Calculated properties

LDA gives Mo_Al (6-fold site) in θ-aluminium oxide (1 in 12) a net spin magnetisation per cell of 3 μB.
HSE06+D3(BJ) gives Bi_Te (site 3 of 4) in HfSnTe4 (space group P3m1) (1 in 16) a DOS within ~0.4 eV of EF of 0.280 states/eV per atom.
PBEsol gives ordered YAs0.75Sb0.25 (space group Cmmm) a mean atomic volume of 24.9 Å^3/atom.
LDA gives the (100) surface of RuIr4 (space group I4/m) (12.1 Å film) a work function Φ of 5.42 eV.
PET-OMat-S+D3(BJ) (machine-learned potential) predicts that TiBrCl (space group Cm) has a G_Hill of 19.38 GPa, a Hill-averaged Young's modulus of 48.61 GPa, a frequency of the highest optical mode at Γ in the computed cell of 365.4 cm^-1, an enthalpy of mixing ΔH_mix from the R3m end members TiCl2 and TiBr2 of 4.668 meV per atom and a Poisson's ratio (Hill) of 0.254.
LDA predicts that a neutral Y vacancy in Y3GaN (space group Pm-3m) (40-atom cell, from the pure elements) (remark: doubtful: it includes the strain energy of another functional's geometry) has an E_f of 2.47 eV.
TASK gives the (110) surface of YScRuAg (space group P4mm) (4.7 Å film) a DOS within ~0.2 eV of EF of 0.629 states/eV per atom.
PBEsol gives the (110) surface of MgScCuZn (space group F-43m) (6.8 Å film) a work function Φ of 3.90 eV.
PBEsol predicts that the (001) surface of FrCdI3 (space group C2/m) (12.2 Å film) has an EA of 2.90 eV.
r2SCAN gives Sc_Ir^{0} in Sc2IrCo3 (space group R-3m) (24-atom cell) a DOS within ~0.4 eV of EF of 1.144 states/eV per atom.
WC predicts that Cs_Ba (6-fold site) in Ba3SeO6 (space group R-3) (1 in 9) has a net spin magnetisation per cell of 0.983 μB and a largest local magnetic moment (spin contribution) of 0.080 μB.
r2SCAN gives YPdCd (space group P-62m) a ρ of 7.870 g/cm^3, a ⟨dNN⟩ of 2.871 Å, a unit-cell edge length a of 7.559 Å, a unit-cell parameter c of 3.937 Å and an average bond length from Cd to its 4 closest atoms of 2.809 Å. Measurements on YPdCd (P-62m) find a = 7.56 Å (Guinier powder X-ray diffraction).
HSE06 predicts that the (100) surface of AgBiSF2 (space group Cmcm) (3.8 Å film) has a surface energy γ of 0.12 J m⁻².
r²SCAN+D3(BJ)-ATM predicts that V_Br^{0} (12-fold site) in layered antiperovskite Li7O2Br3 (space group I4/mmm) (24-atom cell) has a calculated maximum bandgap in the neighbourhood of the Fermi energy of 2.524 eV and a calculated HOMO-LUMO gap of 0.759 eV.
LDA predicts that ordered TiSi0.5Ge1.5 (space group Pm) (remark: doubtful: it includes the strain energy of another functional's geometry) has an enthalpy of mixing ΔH_mix from the Cmcm end members TiSi2 and TiGe2 of 6.217 meV per atom.
PBEsol predicts that Ga_Pt in Pt2NiCu9 (space group P-3m1) (1 in 6) has a unit-cell edge length a of 5.123 Å, a unit-cell parameter c of 6.278 Å, an average of the 12 shortest interatomic distances from the doping site of 2.555 Å and a change in average atomic volume of -0.368 %.
r2SCAN predicts that the (110) surface of K2MnH6 (space group Fm-3m) (5.7 Å film) has an ionization energy of 5.97 eV.
HSE06 predicts that a slab model of the (10-10) surface of Ca2Au6Sb (about 11 Å thick (on the ordered crystal's own axes)) has a work function Φ of 3.74 eV.
HSE06+D3(BJ) gives In_Mo (site 2 of 2) in ZrMo2ReS8 (space group Pmm2) (1 in 4) a ΔE_sub of 3.34 eV.
PBEsol predicts that Si_C (next to 2 Ge and 2 Sn) in ordered Sn0.5Ge2.5C (space group Cm) (1 in 8) (remark: doubtful: it relaxed to a cell whose proportions differ from the given one's by over 8%) has a ΔE_sub of -0.77 eV.
r2SCAN gives Hf3Co6B3SiGe2 (space group Fmm2) a DOS within ~0.4 eV of EF of 0.442 states/eV per atom and an enthalpy of mixing ΔH_mix from the I4mm end members HfCo2BSi and HfCo2BGe of 3.109 meV per atom.
HISS gives the (110) surface of MgHN (space group Ama2) (8.8 Å film) a calculated minimum direct band gap of 4.100 eV.
PET-OMat-S (machine-learned potential) predicts that ThZn4 (space group I4/mmm) has a ΔEf of -0.29 eV/atom.
PBEsol gives the (110) surface of Mo4Cr5 (space group I4/mmm) (6.3 Å film) a work function Φ of 4.83 eV.
PBEsol gives C_i^{0} in Nb4IrPd3Si4 (space group Pm) (24-atom cell, from the pure elements) an E_f of 1.92 eV.
SevenNet-l3i5 (machine-learned potential) gives RuAl2 (space group I4/mmm) a mean atomic volume of 14.1 Å^3/atom.
HSE06 gives Al_Ta^{0} in Ta2CoAl3 (space group R-3m) (24-atom cell, from the pure elements) (remark: doubtful: it includes the strain energy of another functional's geometry) an E_f of 0.93 eV.
PBEsol gives Au2Ag8InSn (space group P-1) a ΔEf of -0.07 eV/atom.
r2SCAN gives V_La^{0} (13-fold site) in MgLa2Y (space group C2/m) (32-atom cell) a mean outward displacement of first-shell atoms from the defect site of -0.052 Å and a maximum displacement of a host atom from its unrelaxed position of 0.348 Å.
r2SCAN predicts that Bi_Sn in dolomite-type BaB2SnO6 (1 in 4) has a unit-cell edge length a of 5.079 Å, a unit-cell parameter c of 17.84 Å, an average of the 6 shortest interatomic distances from the doping site of 2.223 Å and a change in average atomic volume of 2.704 %.
HSE06 predicts that NaI3O8 (space group P-4) has a unit-cell edge length a of 8.243 Å and a unit-cell parameter c of 5.849 Å.
r2SCAN predicts that Na_Zr in ordered Hf0.5Zr0.5As0.5P0.5 (space group P63mc) (1 in 8) (remark: doubtful) has a ΔE_sub of 2.49 eV.